Computed values

Calculations on Ba2SnTiO6 (Amm2, #38) with MACE-MPA-0 (machine-learned potential) yield a V/N of 14.1 Å^3/atom.
With rev-vdW-DF2, we obtain for ordered Sn0.25Ge0.75Se (Pm, #6) ((001) plane strained biaxially by -1.5%) a V/N of 23.9 Å^3/atom.
Calculations on InAlO3 (C2/m, #12) with DFT (LDA) yield a V/N of 10.6 Å^3/atom.
With MACE-MPA-0 (machine-learned potential), we obtain for Ba3Al2TiO8 (Cm, #8) ((001) plane strained biaxially by -1%) a V/N of 15.4 Å^3/atom.
As measured, unstrained TiS2 (P-3m1) has a volume of 18.96 Å³/atom (diffraction). Calculations on TiS2 (P-3m1) (-1.2% uniaxial strain along [1-100]) with GFN1-xTB (tight binding) (remark: doubtful: it relaxed to a cell whose proportions differ from the given one's by over 8%) yield a V/N of 17.2 Å^3/atom.
Calculations on Ti5CN4 (R-3m, #166) ((0001) plane strained biaxially by +1%) with PET-OMAD-S (machine-learned potential) yield a V/N of 9.5 Å^3/atom.
Calculations on ZnCdNi4O8 (F-43m) with CHGNet 0.3.0 (machine-learned potential) yield a V/N of 11.0 Å^3/atom.
Calculations on Cd3Sn2MgO6 (P4mm, #99) with rVV10 yield a V/N of 16.8 Å^3/atom.
Calculations on WMo3N4 (C2/m) (-3% uniaxial strain along [010]) with DFT (r2SCAN) yield a V/N of 9.9 Å^3/atom.
With WC, we obtain for AgAl3 (C2/m, #12) (initial space group C2/m) a V/N of 16.4 Å^3/atom.
Calculations on Cd3HgSe4 (Cmmm) with PET-OMat-S (machine-learned potential) yield a V/N of 24.4 Å^3/atom.
Measurements on unstrained LaBO3 (P21/m) find a volume of 12.86 Å³/atom (diffraction). Calculations on H-LaBO3 (P21/m) (-2% uniaxial strain along [001]) with DFT-PBE yield a V/N of 13.0 Å^3/atom.
With r2SCAN+D3(BJ)-ATM, we obtain for La4N2Te3 (Pnnm, #58) a V/N of 29.9 Å^3/atom.
When IrSn (P63/mmc) is measured, the volume is 19.05 Å³/atom (diffraction). With PW91, we obtain for NiAs-type IrSn (P6_3/mmc, #194) a V/N of 20.1 Å^3/atom.
With MACE-MPA-0 (machine-learned potential), we obtain for SrPbRu2O6 (I-42m, #121) a V/N of 12.7 Å^3/atom.
Calculations on Ge3C (P3m1, #156) with PET-MAD-S 1.6 (machine-learned potential) yield a V/N of 17.1 Å^3/atom.
With SevenNet-l3i5 (machine-learned potential), we obtain for Pd2NiGe2Si (P-4m2, #115) ((001) plane strained biaxially by -3.6%) (remark: doubtful: it relaxed to a cell whose proportions differ from the given one's by over 8%) a V/N of 15.2 Å^3/atom.
With DFT-PBEsol, we obtain for Zn2LaTaN4 (I-4m2, #119) a V/N of 12.9 Å^3/atom.
Calculations on LaSnAlTiO6 (F-43m, #216) (under uniaxial strain of +1% in the [111] direction) with MACE-MPA-0+D3(BJ) (machine-learned potential) yield a V/N of 11.5 Å^3/atom.
With MACE-MPA-0 (machine-learned potential), we obtain for Ru3Co3Ni (R3m) (+3% uniaxial strain along [0001]) a V/N of 12.8 Å^3/atom.
With SevenNet-l3i5 (machine-learned potential), we obtain for TiTaO4 (Cmmm) a V/N of 11.5 Å^3/atom.
Calculations on Nb2ZrO6 (Immm) (-2.25% biaxial strain in the (001) plane) with SevenNet-l3i5 (machine-learned potential) yield a V/N of 10.8 Å^3/atom.
With DFT-PBEsol, we obtain for Na2PbSn (P63/mmc) a V/N of 30.1 Å^3/atom.
Experimentally, CuCl (F-43m) has a volume of 19.90 Å³/atom (diffraction). Calculations on zincblende CuCl (F-43m, #216) (initial space group R3m) with PET-MAD-S 1.6 (machine-learned potential) yield a V/N of 19.1 Å^3/atom.
Experimentally, PdSb2 (Pa-3) has a volume of 22.45 Å³/atom (diffraction). Calculations on pyrite-type PdSb2 with PET-OMAD-S (machine-learned potential) yield a V/N of 22.5 Å^3/atom.
Experiment gives La (Fm-3m) a volume of 37.13 Å³/atom (diffraction). With DFT-PBEsol, we obtain for hcp La (P63/mmc) a V/N of 34.6 Å^3/atom.
Calculations on NbVSe5 (Pmn2_1, #31) with DFT-PBE yield a V/N of 29.5 Å^3/atom.
With PET-OMat-S (machine-learned potential), we obtain for C15 ScAl2 ((001) plane strained biaxially by +3%) a V/N of 19.1 Å^3/atom.
Calculations on Ga6SbAs5 (P3m1) (+1.5% biaxial strain in the (11-20) plane) with DFT-PBEsol yield a V/N of 24.4 Å^3/atom.
With DFT-PBEsol, we obtain for NbSi2C3 (I-4m2, #119) (under uniaxial strain of -3% in the [001] direction) a V/N of 11.5 Å^3/atom.
Calculations on GaSn (Imm2, #44) ((001) plane strained biaxially by -1%) with DFT-PBE yield a V/N of 23.6 Å^3/atom.
Calculations on ZrWO5 (Pmm2, #25) with PET-OMat-S (machine-learned potential) yield a V/N of 13.7 Å^3/atom.